Simulation summary

thallium oxide TlO [I4/mmm, #139], with the lattice vectors of InO; LMBJ; computed band gap: 0.31 eV
barium titanium vanadium oxide BaTiV2O8 [C2/m, #12]; HSE06; volume: 15.5 Å³ per atom
copper titanium telluride Cu4TiTe4 [I-42m, #121], +0.75% uniaxial deformation along [110]; LDA; volume: 22.8 Å³ per atom
Eu-Pd-Pt-Ag compound EuPd2Pt2Ag [Imm2, #44]; HSE06; energy of formation: -0.52 eV per atom
potassium thallium indium iodide K2Tl3InI6 [C2, #5]; HLE16; computed band gap: 3.87 eV
Cs5CuSbAs [R3m, #160]; PET-MAD-S 1.6 (machine-learned potential); lowest optical phonon at the zone centre (negative if imaginary): 31.91 cm⁻¹
Ga2AlN2Sb [Cm]; HISS+SOC; volume: 15.0 Å³ per atom
ordered Cd0.5Zn1.5AuAg3 [C2/m, #12]; LDA; energy of formation: -0.09 eV per atom
WMoVCrC2 [P4mm], on the lattice of NbMoVCrC2; MACE-MPA-0 (machine-learned potential); lowest optical phonon at the zone centre (negative if imaginary): 88.00 cm⁻¹
Fe-Pt-Ni compound FePt2Ni [P4/mmm, #123]; r2SCAN; density of states within about 0.2 eV of the Fermi level: 0.588 states/eV per atom; mean Fermi velocity: 4.276 10⁵ m/s; spin polarisation near the Fermi level: -52.14 %; largest spin moment on one atom: 3.505 μB
ceria (CeO2), (111)-plane biaxial strain: +0.5%; r2SCAN; lowest optical phonon at the zone centre (negative if imaginary): 265.8 cm⁻¹; mean lattice thermal conductivity at 300 K: 13.42 W/(m K); lattice thermal conductivity across the c axis at 300 K: 13.22 W/(m K); lattice thermal conductivity along the c axis at 300 K: 13.80 W/(m K); mean lattice thermal conductivity at 300 K with a single isotope of each element: 13.44 W/(m K) [measured: unstrained CeO2 (Fm-3m): thermal conductivity = 12.1 W/(m K) (typical insulator ceramic), thermal conductivity = 10.8 W/(m K) (300 K); unstrained CeO2 (cubic, Fm-3m): thermal conductivity = 12.1 W/(m K)]
copper fluoride CuF3 [C2/m, #12], (001)-plane biaxial strain: -0.8%; HSE06+D3(BJ); computed band gap: 3.74 eV